Formula  Symmetry  System  Method  Result  measured
hexagonal ZrCaSe2  P63/mmc  -  hybrid DFT (HSE06)  calculated minimum direct band gap 0.994 eV  -
In3Ga2B2P7  R3m  -  hybrid DFT (HSE06)  calculated minimum direct band gap 0.519 eV  -
β-TeO3  -  uniaxially strained by +3% along [0001]  hybrid DFT (HSE06)  calculated minimum direct band gap 2.630 eV  -
rhombohedral BiInK2Cl6  R3  +2.25% shear deformation between [11-20] and [0001]  DD-r2SCANH  calculated minimum direct band gap 4.145 eV  -
trigonal BiPtLaO6  P312  -  HISS  calculated minimum direct band gap 4.476 eV; harmonic average of the effective mass of holes over crystal directions 1.984 m_e; arithmetic mean of the Voigt and Reuss shear moduli 58.76 GPa; VRH-averaged elastic modulus E 156.1 GPa; second-order elastic constant C11 265.9 GPa; second-order elastic constant C12 141.6 GPa  -
Li2HgSiTe4  I-42m  -  MN15-L  calculated minimum direct band gap 1.303 eV  -
Cs2CaI4  I4/mmm  -  hybrid DFT (HSE06)  calculated minimum direct band gap 4.942 eV  -
beta-InSe  P63/mmc  uniaxially strained by -1% along [1-100]  r2SCAN+D3(BJ)-ATM  calculated minimum direct band gap 0.944 eV  unstrained InSe (P63/mmc): band gap = 1.27 eV (300 K, optical absorption)
YAP (AlYO3)  -  ε = +2.4% along [100], all other strain components zero  DFT (PBEsol)  calculated minimum direct band gap 5.669 eV  -
rhombohedral Al3Ga2Sb5  R3m  -  hybrid DFT (HSE06)  calculated minimum direct band gap 1.267 eV  -
rhombohedral Ga5PAs3Sb  R3m  uniaxially strained by +0.75% along [11-20]  HISS  calculated minimum direct band gap 0.887 eV; energy relative to the unstrained structure 0.597 meV atom⁻¹; uniaxial normal stress (compression negative) 1.054 GPa  -
α-nitrogen (N)  -  P = 1.5 GPa  DD-r2SCANH  calculated minimum direct band gap 13.97 eV  N2 (Pa-3): optical gap = 8.5 eV (film, 6 K, VUV absorption)
tetragonal Mg3BN3  P4/mmm  -  hybrid DFT (HSE06)  calculated minimum direct band gap 1.555 eV  -
GaAl2BP4  Pmm2  at 3 GPa  RS-DDH  calculated minimum direct band gap 1.522 eV  -
Lu2Ge2O7  C2/m  on the lattice of Sc2Ge2O7  hybrid DFT (HSE06)  calculated minimum direct band gap 6.230 eV  -
tetragonal AgCs2Br  P4/mmm  -  DFT (r2SCAN)  calculated minimum direct band gap 1.749 eV  -